First-principles data

Calculations on C40 CrSi2 (P6222, no. 180) with r²SCAN yield a computed energy gap of 0.57 eV. Experimentally, it has a band gap of 0.4 eV (hexagonal C40, quoted from earlier experiments).
Calculations on Li3TaTe4 (I-42m) with HSE06 yield a computed energy gap of 2.21 eV.
Calculations on CuAuAl2Te4 (I-4, no. 82) with HSE06+D3 yield a computed energy gap of 2.01 eV.
Calculations on InSe (Pnma, no. 62) with r²SCAN+rVV10 yield a computed energy gap of 1.52 eV. In the lab, InSe (phase not stated) shows a band gap of 1.32 eV (0 K).